compound; space group; case; functional; remark; result; measured
marcasite-type RuAs₂; -; -; r²SCAN; -; bulk modulus 163 GPa; -
tetragonal MgGeO₂; P4/nmm; -; rev-vdW-DF2; -; mean electron effective mass 0.48 electron masses; -
trigonal Al₂PAs; P3m1; -; GGA-PBE; -; static dielectric constant 11; -
trigonal WSeTe; P-3m1; -; PBE+D3(BJ); -; "density 9.826 g/cm³; mean distance to the nearest neighbour 2.604 Å; lattice constant a 3.388 Å; lattice constant c 13.27 Å; mean distance from the W site to its 6 nearest neighbours 2.632 Å"; -
BaPbSn2O6; Amm2; -; GGA-PBEsol; -; volume 14 Å³ per atom; -
tetragonal lead titanium tin oxide (PbTi₂SnO₆); P4/mmm; -; GGA-PBEsol; -; "elastic constant C13 126.7 GPa; elastic constant C33 319.2 GPa; elastic constant C44 95.13 GPa"; -
hexagonal CaHfFe₄ intermetallic; P-6m2; spins ferromagnetic; GGA-PBE; -; volume 15 Å³ per atom; -
tetragonal Co₄NiSn₁₀ intermetallic; I4/mmm; -; GGA-PBEsol; -; volume 19 Å³ per atom; -
GeF2; Fm-3m; -; HSE06@PBE; -; theoretical band gap 5.1 eV; -
cubic KTaO₃; -; +0.8% biaxial strain in the (111) plane; revPBE; -; theoretical band gap 2.2 eV; unstrained KTaO3 (cubic perovskite, Pm-3m): band gap = 3.62 eV (286 K, second of two analyses of same data, Faraday effect)
tetragonal lanthanum iron aluminum oxide (La₂FeAlO₆); P4/mmm; -; PET-OMat-S (machine-learned potential); -; volume 11 Å³ per atom; -
orthorhombic zirconium oxide (ZrO₂); Pbcn; -; GGA-PBE; -; theoretical smallest direct gap 4.235 eV; ZrO2 (monoclinic, P21/c): smallest direct gap = 5.3 eV (electron energy loss spectroscopy)
tetragonal Mn₃Al intermetallic; I4/mmm; +2% biaxial strain in the (001) plane; r²SCAN; -; net magnetic moment 0.5 μB per atom; -
tetragonal CuNi₃ intermetallic; I4/mmm; at 6 GPa; PW91; -; "density of states within about 0.2 eV of the Fermi level 1.158 states/eV per atom; mean Fermi velocity 2.242 10⁵ m/s; spin polarisation near the Fermi level -65.06 %; largest spin moment on one atom 0.537 μB"; -
monoclinic hafnium tantalum niobium carbide (HfTa₂NbC₄); Cm; -1.5% biaxial strain in the (001) plane; r²SCAN; -; theoretical band gap 0.0 eV; -
hexagonal tungsten molybdenum selenide (WMoSe₄); P-6m2; +1.2% biaxial strain in the (0001) plane; GW (G₀W₀@PBE); -; theoretical band gap 1.2 eV; Mo0.5W0.5Se2 (monolayer, P63/mmc): optical gap = 1.57 eV (monolayer, 300 K, photoluminescence)
monoclinic indium gallium aluminum oxide (InGaAl₂O₆); Cm; +2.25% shear strain between [001] and [010]; GGA-PBEsol; -; mean electron effective mass 0.29 electron masses; -
cubic Ta₂MoCd intermetallic; Fm-3m; -; GGA-PBEsol; -; "density 13.66 g/cm³; mean distance to the nearest neighbour 2.824 Å; lattice constant a 6.521 Å; mean distance from the Cd site to its 8 nearest neighbours 2.824 Å"; -
alpha-CsPbI3; Pm-3m; -; PET-OMAD-S (machine-learned potential); -; "shear modulus (Hill average) 6.78 GPa; Young's modulus (Hill average) 17.88 GPa; elastic constant C11 42.30 GPa; elastic constant C12 3.47 GPa; elastic constant C44 2.73 GPa"; -
CaWO4; I41/amd; -; DFT-LDA; doubtful: it includes the strain energy of another functional's geometry; formation energy -2.9 eV per atom; CaWO4 (scheelite, I41/a): formation enthalpy = -1645.2 kJ/mol, or -2.8419 eV/atom (298.15 K)
trigonal Mo₄SeTe₇; P3m1; +0.5% uniaxial strain along [1-100]; rev-vdW-DF2; -; "lattice constant a 3.530 Å; lattice constant c 27.93 Å; density 7.495 g/cm³; mean distance to the nearest neighbour 2.708 Å; shortest distance from Mo to its first shell of neighbours 2.578 Å; longest distance from Mo to its first shell of neighbours 2.746 Å"; -
tin zirconium sulfide (SnZrS₄); -; sheet; GGA-PBEsol; -; ionization potential 6.5 eV; -
rhombohedral cadmium manganese titanium oxide (CdMnTi₂O₆); R3; -; SevenNet-l3i5 (machine-learned potential); -; volume 12 Å³ per atom; -
tetragonal niobium vanadium oxide (NbVO₄); I4₁md; -4.5% uniaxial strain along [001]; GGA-PBEsol; -; "density of states within about 0.4 eV of the Fermi level 0.412 states/eV per atom; spin polarisation near the Fermi level 43.79 %; largest spin moment on one atom 1.111 μB; energy relative to the unstrained cell 19.40 meV/atom; uniaxial stress, positive in tension -11.93 GPa"; -
tetragonal indium gallium scandium nitride (InGa₂ScN₄); P-42m; -; SevenNet-0 (machine-learned potential); -; formation energy -0.6 eV per atom; -
tetragonal hafnium zirconium oxide (HfZr₃O₈); P-4m2; -; GGA-PBEsol; -; volume 11 Å³ per atom; -
In4P2NSb; Cm; -; r²SCAN; -; volume 25 Å³ per atom; -
monoclinic scandium indium gallium nitride (ScIn₂GaN₄); Cm; -; revTPSS; -; volume 14 Å³ per atom; -
cubic magnesium manganese sulfide (MgMn₂S₄); Fd-3m; -; DFT-LDA; -; "density of states within about 0.4 eV of the Fermi level 0.663 states/eV per atom; spin polarisation near the Fermi level -86.66 %; largest spin moment on one atom 1.947 μB"; -
orthorhombic magnesium niobium oxide (MgNb₂O₆); P2₁2₁2; -; GGA-PBE; -; theoretical smallest direct gap 3.051 eV; MgNb2O6 (Pbcn): optical gap = 4.2 eV (single crystal, 15 K, optical absorption edge)
trigonal YbMn₂SbBi; P3m1; -0.8% uniaxial strain along [0001]; MACE-MPA-0 (machine-learned potential); -; "energy relative to the unstrained cell 0.213 meV/atom; uniaxial stress, positive in tension -0.323 GPa"; -
orthorhombic MnNi₂Cu intermetallic; Cmmm; +1% uniaxial strain along [100], other dimensions held; DFT-LDA; -; net magnetic moment 0.0 μB per atom; -